Computed values

According to DFT-PBEsol, ordered Mg0.5Cd0.5CoO2 [Pm] has a largest spin moment on one atom of 2.508 μB.
According to PBE+U, Ba4NiNbO8 [Cmmm] has a largest spin moment on one atom of 1.490 μB.
At the DFT-PBE level, Li2VFeGa [Cmce] shows a largest spin moment on one atom of 2.000 μB.
According to HSEsol, Bi2RuFeO6 [R3] (remark: doubtful) has a largest spin moment on one atom of 4.128 μB.
At the rev-vdW-DF2 level, NiPS3 [C2/m] shows a largest spin moment on one atom of 1.037 μB. Experimentally, it has an ordered moment of 1.05 μB (for Ni, by neutron diffraction).
According to PBE+U, Ba4RuCrO8 [P4/mmm] has a largest spin moment on one atom of 2.730 μB.
At the DFT-PBEsol level, LiMnSnO4 [Pmc21] (spin-polarized, FM) shows a largest spin moment on one atom of 3.623 μB.
According to hybrid DFT (HSE06), Bi2FeAlO6 [Pmm2] (remark: not the ground state) has a largest spin moment on one atom of 4.149 μB.
At the HSE03 level, Ba2FeNbO6 [P4/mmm] (remark: not the ground state) shows a largest spin moment on one atom of 4.220 μB.
At the DFT (r2SCAN) level, Ba2CoSO6 [C2] shows a largest spin moment on one atom of 2.620 μB.
At the PBE+U level, Na8MnO6 [P63cm] shows a largest spin moment on one atom of 2.960 μB.
According to PBEsol+U, TiVO4 [Cmmm] (+0.5% biaxial strain in the (010) plane) has a largest spin moment on one atom of 1.032 μB.
At the DFT (r2SCAN) level, CdMn3Rh8O16 [P-4m2] shows a largest spin moment on one atom of 4.440 μB.
According to hybrid DFT (HSE06), CsNdO2 [I41/amd] has a largest spin moment on one atom of 2.875 μB.
At the DFT (r2SCAN) level, CdMn3Se4 [P3m1] (+1.6% biaxial strain parallel to (0001)) shows a largest spin moment on one atom of 4.497 μB.
At the PBE+U level, CsNiAsO4 [Pna21] shows a largest spin moment on one atom of 1.800 μB.